DFT results

| Crystal | Space group | Functional | Mean atomic volume [Å³ per atom] | experiment |
|---|---|---|---|---|
| LiPtZnZr | #216 | r²SCAN | 16 | - |
| CoVS2 | P3m1 | r²SCAN | 17 | - |
| Ag$_2$Se$_4$W | #121 | vdW-DF-cx | 26 | - |
| K$_2$P$_2$Pd | #63 | PBE | 27 | volume = 26.05 Å³/atom (diffraction) |
| B$_3$DyO$_6$ | #148 | r2SCAN+rVV10 | 11 | - |
| Ba$_4$NiO$_{12}$Re$_2$ | #160 | r2SCAN+U | 14 | - |
| NaMgFeF6 | P-31c | r2SCAN+U | 11 | - |
| AlF$_5$Zn | #71 | r2SCAN0 | 11 | - |